[r2SCAN + SOC] cubic Al2FeCr (No. 225): magnetic polarization J (spin only) = 0.76 T
[r2SCAN + SOC] cubic Mn2Y2O7 (No. 227): magnetic polarization J (spin only) = 0.57 T [expt.: saturation moment per atom = 0.4818 μB (powder, 5 K, magnetization versus field)]
[r2SCAN + SOC] cubic GaRhNiFe (No. 216): magnetic polarization J (spin only) = 0.94 T
[r2SCAN + SOC] MgMn4S8 (R-3m): magnetic polarization J (spin only) = 0.19 T
[r2SCAN + SOC] cubic GaRuCrTi (No. 216): magnetic polarization J (spin only) = 0.62 T
[r2SCAN + SOC] rhombohedral VMn3Ag3S8 (No. 166): magnetic polarization J (spin only) = 0.55 T
[r2SCAN + SOC] orthorhombic Zn10Co2Y (No. 69): magnetic polarization J (spin only) = 0.19 T
[r2SCAN + SOC] trigonal MnCrAs2 (No. 164): magnetic polarization J (spin only) = 1.15 T
[r2SCAN + SOC] antiperovskite Mn3AgN (Pm-3m): magnetic polarization J (spin only) = 1.96 T
[r2SCAN + SOC] inverse Heusler RhFe2Ge: magnetic polarization J (spin only) = 1.28 T
[r2SCAN + SOC] cubic ZrCo2Ge (No. 225): magnetic polarization J (spin only) = 0.42 T
[r2SCAN + SOC] Y12MgFe6 (Im-3): magnetic polarization J (spin only) = 0.20 T
[r2SCAN + SOC] rhombohedral ZrMg2BiO6 (No. 146): magnetic polarization J (spin only) = 0.10 T
[r2SCAN + SOC] cubic PtRhMnSc (No. 216): magnetic polarization J (spin only) = 0.91 T
[r2SCAN + SOC] full-Heusler TiCo2Ge: magnetic polarization J (spin only) = 0.48 T [expt.: net moment = 0.497 μB/atom (roughly, at 2 K, by SQUID magnetometry, on a polycrystal)]
[r2SCAN + SOC] cubic ZnNiCoMn (No. 216): magnetic polarization J (spin only) = 1.19 T
[r2SCAN + SOC] TiMnGa2 (P4/mmm): magnetic polarization J (spin only) = 0.63 T
[r2SCAN + SOC] cubic RuNiFeGe (No. 216): magnetic polarization J (spin only) = 0.85 T
[r2SCAN + SOC] BaCoGa (P21/m): magnetic polarization J (spin only) = 0.17 T
[r2SCAN + SOC] NaZn13-type Co13La: magnetic polarization J (spin only) = 1.48 T [expt.: saturation moment per atom = 1.47 μB (NaZn13 type)]
[r2SCAN + SOC] tetragonal ReK4O5 (No. 79): magnetic polarization J (spin only) = 0.07 T
[r2SCAN + SOC] cubic IrFe4Cr (No. 216): magnetic polarization J (spin only) = 1.16 T
[r2SCAN + SOC] cubic AlIrNiTa (No. 216): magnetic polarization J (spin only) = 0.19 T
[r2SCAN + SOC] cubic PdNi4Mn (No. 216): magnetic polarization J (spin only) = 1.07 T